Q: What does DFT-PBEsol give for trigonal CoPt3Cu2 [P3m1] ((11-20) in-plane biaxial strain of -1.5%)?
A: The magnetic moment per atom is 0.38 Bohr magnetons per atom.

Q: What does DFT (LDA) give for orthorhombic FePtPdNi [Pmmm] ((010) in-plane biaxial strain of -1.5%)?
A: The density of states within about 0.2 eV of the Fermi energy is 0.981 states/eV per atom, the average vF is 2.995 10⁵ m/s, the electron spin polarization in an energy window around EF is -54.93 %, the largest on-site spin moment is 3.099 Bohr magnetons, the energy difference ΔE with respect to the unstrained lattice is 5.499 meV/atom and the half-trace of the in-plane stress tensor (compression negative) is -4.669 GPa.

Q: What does DFT-PBEsol give for orthorhombic Ti4CN3 [Pmmm] (under 6 GPa pressure)?
A: The density of states within about 0.4 eV of the Fermi energy is 0.349 states/eV per atom.

Task: estimate the DFT (LDA) result for CaSeS [Cc] (remark: without LO-TO splitting).
Answer: highest Γ-point phonon frequency 322 cm^-1

In experiments on PbS (Fm-3m), the transverse speed of sound is 2.049 km/s (295 K, Voigt-Reuss-Hill average of measured elastic constants) and the Debye temperature is 227 K (200 K, calorimetric).
Q: What does DFT-r2SCAN give for hexagonal PbS [P6_3/mmc]?
A: The transverse acoustic velocity vT in polycrystalline form is 1.955 km s⁻¹ and the θD^el is 217.1 K.

Q: What does DFT-PBE give for monoclinic Hf2Zr4C3N3 [C2/m] (+2.4% biaxial strain in (100), no Poisson relaxation)?
A: The density of states within about 0.4 eV of the Fermi energy is 0.261 states/eV per atom, the energy difference ΔE with respect to the unstrained lattice is 24.86 meV/atom and the half-trace of the in-plane stress tensor (compression negative) is 12.78 GPa.

Task: estimate the SevenNet-0 (machine-learned potential) result for trigonal HfTa2C3 [P-3m1] ((0001) in-plane biaxial strain of -2.4%).
Answer: energy difference ΔE with respect to the unstrained lattice 16.88 meV/atom and half-trace of the in-plane stress tensor (compression negative) -9.703 GPa

Task: estimate the DFT-PBE result for IrSe2 [P42/mnm].
Answer: density of states within about 0.2 eV of the Fermi energy 1.149 states/eV per atom, direction-averaged ωp 4.075 eV, Drude plasma frequency for light polarized in the basal plane 4.330 eV, bare c-axis plasma frequency ωp,c 3.512 eV, mean ρ0 × λ over crystal directions 10.77 10⁻¹⁶ Ω m² and basal-plane ρλ 10.06 10⁻¹⁶ Ω m²